r2SCAN+rVV10 predicts that LaTe$_2$ [No. 129] has a cell volume per atom of 31.8 Å3/atom. Experimentally, LaTe2 (P4/nmm) has a volume of 31.74 Å³/atom (diffraction).
r²SCAN gives the (201) facet of Y$_3$SeO$_7$ [No. 20] (terminated by O over O (out of 3 O), Y, O and Se and, on the other side, terminated by O over 2 O (out of 3 O), Y, O and Se) a directionally averaged mean tensile surface stress f of 0.1 N/m.
r²SCAN predicts that the (101) surface of FeCoSn2 [P2/m] (ending in half a plane of Sn over half a plane of Fe, half a plane of Sn and 2 Sn) has a work function φ of 4.31 eV.
r2SCAN with HSE06 band edges gives a S self-interstitial in olivine-type Mg$_2$SnS$_4$ (remark: further charges may be stable) a zero-phonon line (ZPL) for electron capture at q = +2 of 2.25 eV and a Franck–Condon shift for electron capture at charge +2 of 1.61 eV.
r2SCAN+U predicts that the (001) facet of ferrotapiolite (FeTa$_2$O$_6$) (terminated by a half layer of FeO$_2$ over Ta) has a surface energy per unit area of 1.31 J m⁻².
r²SCAN gives the (111) surface of Y2Ti2O7 [C2/m] (ending in O over O and Y) an occupied surface-state energy referenced to the valence band top of 0.14 eV and an isotropic part of the surface stress tensor (positive for tension) of 0.0 N/m.
HSE predicts that a pair made of Li at the Be position and a vacant Be site in wurtzite BeO (remark: Li_Be–v_Be(+2) can rearrange into a lower defect; the host may rearrange around Li_Be–v_Be(+2); Li_Be–v_Be can rearrange into a lower defect) has a complex binding energy (positive if bound) for $\mathrm{Li_{Be}}^{+}$ + $\mathrm{Va_{Be}}^{+}$ → ($\mathrm{Li_{Be}}$-$\mathrm{Va_{Be}}$)$^{2+}$ of 0.24 eV.
r2SCAN+rVV10 predicts that the (100) facet of Ag$_2$HgSiTe$_2$Se$_2$ [No. 5] (terminated by Ag over Te) has a surface energy per unit area of 0.33 J m⁻².